Calculated properties

Q: What does DFT (r2SCAN) give for a (110)-oriented NbN surface (I4₁md) (film thickness 7.1 Å)?
A: The electron affinity is 2.5 eV.

Q: What does hybrid DFT (HSE06) give for a (001)-oriented ZrPtGe surface (Pnma) (film thickness 3.8 Å)?
A: The density of states within about 0.2 eV of the Fermi level is 0.671 states/eV per atom.

Task: estimate the DFT (r2SCAN) result for Te substituting for I (next to 2 In, 3 Rb and 1 Tl) in Rb2TlInI4 (P2/m) (1 in 16).
Answer: net spin moment of the cell 1 μB and largest spin moment on one atom 0.256 μB

Q: What does HSEsol give for a (110)-oriented Zr₄NbPd₃ surface (P4/mmm) (film thickness 7.2 Å)?
A: The density of states within about 0.2 eV of the Fermi level is 0.987 states/eV per atom.

Task: estimate the OFR2 result for the point defect V_Se⁰ (next to 2 Mo and 1 Ti) in WTiMo₂Se₈ (Pmm2) (24-atom supercell, elemental reference states) (remark: doubtful: it includes the strain energy of another functional's geometry).
Answer: formation energy 2.3 eV

Task: estimate the DFT (r2SCAN) result for the point defect Si_Tl in Cs₂NaTlF₆ (Fm3̄m) (1 out of 4) (remark: doubtful: the k-mesh, or the interpolation on it, may be too coarse).
Answer: net spin moment of the cell 0.476 μB and largest spin moment on one atom 0.041 μB

Q: What does AK13 give for the point defect V_O⁰ (next to 1 Mn and 2 Pd) in MnPdO₄ (C2/m) (36-atom supercell) (remark: not the ground state)?
A: The net spin moment of the cell is 18 μB and the largest spin moment on one atom is 3.153 μB.

Task: estimate the hybrid DFT (HSE06) result for a (010)-oriented Mn surface (Cmcm) (film thickness 13.7 Å).
Answer: computed band gap 0.0 eV
Experimentally, bulk Mn (β, P4132) has a band gap of 0 eV (metallic, no gap).

Task: estimate the PBEsol+SOC result for the (001) surface of Ba2NiN2 (I4/mmm) (18.9 Å film).
Answer: magnetic moment 0.4 μB/atom

Q: What does HSE12 give for Ba₃CaO₄ (Pm3̄m)?
A: The computed band gap is 3.8 eV.

Task: estimate the mBEEF result for the point defect V_Sb⁰ (next to 1 Ga and 3 In) in In₄GaAs₃Sb₂ (Cm) (30-atom supercell) (remark: doubtful: the moment doesn't fit the electron count, so bands are partly filled on this k-mesh).
Answer: net spin moment of the cell 0.855 μB and largest spin moment on one atom 0.091 μB

Q: What does DFT-PBEsol give for a (100)-oriented Tl₅Br₄I surface (C2/m) (film thickness 13.5 Å)?
A: The ionization potential is 5.3 eV.

Task: estimate the PET-OMat-S (machine-learned potential) result for MnCoPtNi₆ (Cm).
Answer: transverse speed of sound in a polycrystal 2.845 km/s and elastic Debye temperature 415.8 K

Q: What does r2SCAN+D4+SOC give for the (001) surface of RbAuCdS2 (Pcca) (3.5 Å film) (remark: doubtful: it includes the strain energy of another functional's geometry)?
A: The surface energy is 0.4 J/m2.

Task: estimate the hybrid DFT (HSE06) result for Sb substituting for Se (site 4 of 6) in CaAsSe3 (P1) (1 in 18).
Answer: computed widest gap near the Fermi level 0.803 eV and computed gap between filled and empty levels 0.000 eV

Task: estimate the DFT-PBEsol result for the point defect V_Si⁰ (next to 1 Ge and 3 Si) in GeSi₂ (Pmna) (Si-rich environment, 24 atoms per supercell).
Answer: formation energy 2.4 eV

Task: estimate the DFT-PBEsol result for a (001)-oriented Y₃Ge₂Si₂ surface (C2/m) (film thickness 13.4 Å).
Answer: surface energy 1.1 J/m2

Q: What does TM give for B1 TaC?
A: The density of states within about 0.4 eV of the Fermi level is 0.309 states/eV per atom.

Q: What does r2SCAN+SOC give for ZrPS (P4/nmm)?
A: The volume is 17 Å³/atom.

Task: estimate the SG4 result for the point defect Cd_Cu in AgCuInGaSe₄ (I4̄) (1 out of 4).
Answer: substitution energy 0.2 eV

Q: What does DFT (r2SCAN) give for the point defect V_Si⁰ in La₂Ni₂GeSi (P6̄m2) (24-atom supercell)?
A: The density of states within about 0.4 eV of the Fermi level is 0.869 states/eV per atom.

Task: estimate the DFT-PBEsol result for the point defect V_Ru⁰ in Ru₄Ir₄Co (I4/mmm) (27-atom supercell, elemental reference states).
Answer: formation energy 2.7 eV

Task: estimate the DFT-PBEsol result for the point defect V_B⁰ in Ni₇B₃ (P6₃mc) (40-atom supercell).
Answer: density of states within about 0.4 eV of the Fermi level 0.715 states/eV per atom

Task: estimate the r2SCAN-L result for the point defect V_Sc⁰ in ScAgZn₂ (Fm3̄m) (32-atom supercell).
Answer: density of states within about 0.4 eV of the Fermi level 0.456 states/eV per atom

Task: estimate the hybrid DFT (HSE06) result for In₂S₃ (Imm2).
Answer: volume 27 Å³/atom
Experimentally, In2S3 (R-3c) has a volume of 21.83 Å³/atom (diffraction).

Task: estimate the hybrid DFT (HSE06) result for the point defect Au_Pd in La₂PdAgSb₄ (P4̄m2) (1 out of 4) (remark: doubtful: it includes the strain energy of another functional's geometry).
Answer: substitution energy 0.4 eV

Task: estimate the MACE-MPA-0 (machine-learned potential) result for Hf5CN4 (C2/m).
Answer: shear modulus (Hill average) 156.1 GPa, Young's modulus (Hill average) 394.7 GPa, Poisson's ratio (Hill average) 0.264, longitudinal speed of sound in a polycrystal 5.996 km/s, transverse speed of sound in a polycrystal 3.393 km/s and elastic Debye temperature 493.9 K

Q: What does DFT (r2SCAN) give for a (010)-oriented LaAuIn surface (Pnma) (film thickness 9.6 Å) (remark: doubtful: the gap is so narrow that the bands may be crossed or inverted)?
A: The computed smallest direct gap is 0.130 eV.

Q: What does DFT-PBEsol give for a neutral La-on-In antisite in MgLaZn2In (I-4m2) (25-atom cell, from the pure elements)?
A: The formation energy is 1.8 eV.

Task: estimate the rVV10+SOC result for K₂TlCl₃ (Immm).
Answer: computed band gap 3.3 eV

Q: What does HISS give for a (010)-oriented La₅YSb₆ surface (C2/m) (film thickness 20.4 Å)?
A: The computed band gap is 0.0 eV.

Task: estimate the rev-vdW-DF2 result for a (110)-oriented MgPt₈ surface (I4/mmm) (film thickness 5.9 Å).
Answer: work function 5.8 eV